Computed values

Formula, Symmetry, System, Functional, Result, experiment
Au4ZnGe2, P4/mmm, on the lattice of Rh4ZnGe2, r2SCAN+SOC, electronic DOS in a window of about ±0.2 eV centered on the Fermi energy 0.261 states/eV per atom, -
AgHS, Aem2, "+1.5% biaxial strain in the (100) plane, other dimensions held", LC-ωPBE, calculated direct band gap 8.675 eV, -
Zr4AuIn3, P4/mmm, -, SevenNet-l3i5 (machine-learned potential), E_f -0.37 eV atom⁻¹, -
zinc-blende ZnS, -, biaxially strained by -0.8% in the (110) plane, HSE06, mean atomic volume 19.7 Å³/atom, unstrained ZnS (F-43m): volume 20.51 Å³/atom (diffraction)